First-principles data

MgC<sub>2</sub> [P4<sub>2</sub>/mnm] ((001) in-plane biaxial strain of +0.8%) was studied in MGGAC, where its calculated band gap E<sub>g</sub> equals 3.3 eV.
Within rSCAN, SrB<sub>2</sub>S<sub>4</sub> [I4/m] is found to have a hole effective mass m<sub>h</sub>* harmonically averaged over directions of 0.960 m₀.
hedenbergite (CaFeSi<sub>2</sub>O<sub>6</sub>) (ferromagnetic (001) sheets with alternating magnetization) was studied in r2SCAN (remark: doubtful: the cells may be in different spin or electronic states, so their differences needn't come from the stated change), where its relative energy vs. the run started from ferromagnetic order equals -62.07 meV per Fe atom.
Within PET-OMAD-S (machine-learned potential), Pb<sub>6</sub>Se<sub>5</sub>Te [P-3m1] is found to have a Voigt–Reuss–Hill shear modulus of 21.70 GPa, a polycrystalline Young's modulus (Hill) of 56.30 GPa, an elastic stiffness constant C<sub>11</sub> of 75.37 GPa, an elastic stiffness constant C<sub>12</sub> of 24.55 GPa, an elastic stiffness constant C<sub>13</sub> of 39.51 GPa and an elastic stiffness constant C<sub>33</sub> of 58.75 GPa.
ZrTiSe4 [P2/m] (-3% uniaxial strain along [010]) was studied in HSE06+D3(BJ), where its V/N equals 22 Å³ per atom. Measurements on unstrained ZrTiSe4 (P2/m) find a volume of 23.13 Å³/atom (diffraction).
Hf<sub>5</sub>Cr [Cmmm] was studied in WC (remark: doubtful: it includes the strain energy of another functional's geometry), where its enthalpy of formation equals 0.1 eV/atom.
Within r2SCAN, V<sub>6</sub>Ga<sub>2</sub>C [I4/mmm] (remark: doubtful: the cell's symmetry or starting geometry may have kept it from a lower structure) is found to have a lattice parameter along the a axis of 5.751 Å.
GaBSi<sub>4</sub>P<sub>2</sub> [I-4] was studied in r2SCAN, where its lattice parameter along the a axis equals 5.186 Å, its lattice parameter c equals 10.38 Å, its ρ equals 3.030 g/cc and its mean distance to the closest neighbouring atom equals 2.149 Å.
VCu<sub>3</sub> [P6<sub>3</sub>/mmc] was studied in r2SCAN (remark: not the ground state), where its V/N equals 12 Å³ per atom.
BaOsGeO6 [P312] was studied in SevenNet-l3i5 (machine-learned potential), where its Voigt–Reuss–Hill shear modulus equals 33.07 GPa, its polycrystalline Young's modulus (Hill) equals 88.44 GPa, its elastic stiffness constant C<sub>11</sub> equals 177.7 GPa, its elastic stiffness constant C<sub>12</sub> equals 101.1 GPa, its elastic stiffness constant C<sub>13</sub> equals 51.47 GPa and its elastic stiffness constant C<sub>33</sub> equals 104.6 GPa.
C<sub>10</sub>HgMn<sub>2</sub>O<sub>10</sub> [P-1] ((010) in-plane biaxial strain of +4.5%) was studied in r2SCAN+rVV10, where its V/N equals 16 Å³ per atom. Experiment gives unstrained C10HgMn2O10 (P-1) a volume of 16.19 Å³/atom (diffraction).
Within PBEsol, MnPd<sub>4</sub>Pt [C2/m] ((001) in-plane biaxial strain of +1%) is found to have a magnetic moment of 0.0 Bohr magnetons per atom.